{"compound": "Ag2InGaO4", "space_group": "P-3m1", "method": "HSE06", "theoretical E_g [eV]": 1.76}
{"compound": "GeSi3C3", "space_group": "R3m, rhombohedral", "method": "GFN1-xTB (tight binding)", "electronic DOS in a window of about ±0.4 eV centered on the Fermi energy [states/eV per atom]": 0.207}
{"compound": "B2PAs", "space_group": "R3m, rhombohedral", "system": "-1.2% biaxial strain in the (10-10) plane", "method": "HSE06", "electron effective mass m* [m0]": 0.29}
{"compound": "CuAg4", "space_group": "Immm, orthorhombic", "method": "HSE12", "theoretical E_g [eV]": 0.00}
{"compound": "Cs3Hg3P2", "space_group": "R-3m, rhombohedral", "method": "LDA", "electronic DOS in a window of about ±0.2 eV centered on the Fermi energy [states/eV per atom]": 0.842}
{"compound": "Pb4HgS5", "space_group": "R-3m, rhombohedral", "method": "HSE06", "theoretical density [g/cc]": 7.816, "average nearest-neighbor distance ⟨d_NN⟩ [Å]": 2.919, "a-axis lattice constant [Å]": 4.163, "c lattice constant [Å]": 50.52, "mean distance d_avg of the 6 nearest atoms from the Hg site [Å]": 2.815}
{"compound": "Cu5InF8", "space_group": "R-3m, rhombohedral", "method": "SCAN", "remark": "doubtful: it includes the strain energy of another functional's geometry", "E_form [eV atom⁻¹]": -1.47}
{"compound": "TiTa2W5", "space_group": "Pm, monoclinic", "method": "HSE03", "electronic DOS in a window of about ±0.2 eV centered on the Fermi energy [states/eV per atom]": 0.786}
{"compound": "SrLaCu2Al12", "space_group": "I4/mmm, tetragonal", "method": "PET-OMAD-S (machine-learned potential)", "E_form [eV atom⁻¹]": -0.19}
{"compound": "strontium orthostannate", "space_group": "P42/ncm, tetragonal", "method": "PBEsol0", "theoretical E_g [eV]": 5.25, "experiment": "Sr2SnO4 (Cmce): optical gap 4.6 eV (roughly, at an unstated temperature, by optical absorption)"}
{"compound": "ScSiGeTaO8", "space_group": "I-4m2, tetragonal", "system": "+2.4% biaxial strain in the (001) plane, other dimensions held", "method": "r2SCAN", "average nearest-neighbor distance ⟨d_NN⟩ [Å]": 1.771, "minimum first-shell distance around Ge [Å]": 1.754, "first-shell Ge bond distance (max.) [Å]": 1.754}
{"compound": "WO2", "space_group": "R3m", "method": "rev-vdW-DF2", "second-order elastic constant C33 [GPa]": 54.79, "second-order elastic constant C44 [GPa]": 11.82, "Poisson's ratio ν_H in the Hill approximation": 0.260}
{"compound": "Y2Pt3PdCd2", "space_group": "P3m1, trigonal", "method": "N12", "E_form [eV atom⁻¹]": -0.76}
{"compound": "Sc2In2GaN5", "space_group": "R3m, rhombohedral", "system": "at 5 GPa", "method": "PBEsol", "relative volume variation [%]": -2.346}
{"compound": "Zr3NbSi2", "space_group": "Cmcm, orthorhombic", "method": "PET-OMAD-S (machine-learned potential)", "bulk modulus K [GPa]": 123}
{"compound": "W2NbGe2", "space_group": "P4/mbm", "method": "LDA", "theoretical E_g [eV]": 0.00}
{"compound": "TiAu4", "space_group": "I4/m, tetragonal", "system": "+1% uniaxial strain along [100]", "method": "HSE06", "theoretical E_g [eV]": 0.00}
{"compound": "ZnBi2O6", "space_group": "Pnnm", "system": "on the lattice of NiBi2O6", "method": "r2SCAN", "median energy of optical transitions [eV]": 2.067}
{"compound": "Y5CuIn4", "space_group": "P4/mmm", "method": "r2SCAN", "E_form [eV atom⁻¹]": -0.56}
{"compound": "CF2OS", "space_group": "P21/c, monoclinic", "system": "-1.5% biaxial strain in the (010) plane", "method": "r²SCANh", "theoretical minimum vertical band gap [eV]": 4.661}
{"compound": "KBaP", "space_group": "F-43m, cubic", "system": "-1.2% biaxial strain in the (110) plane", "method": "r2SCAN", "cell volume per atom [Å3/atom]": 36.6}
{"compound": "Zr3WN6", "space_group": "Cmc21, orthorhombic", "method": "PET-OMAD-S (machine-learned potential)", "cell volume per atom [Å3/atom]": 12.2}
{"compound": "CdHg7Te8", "space_group": "C2/m", "system": "at 0.5 GPa", "method": "PBEsol", "cell volume per atom [Å3/atom]": 26.9}
{"compound": "Ga5Al3Te3Se5", "space_group": "P3m1, trigonal", "system": "+1.2% shear strain between [11-20] and [1-100]", "method": "MS2", "theoretical minimum vertical band gap [eV]": 0.825}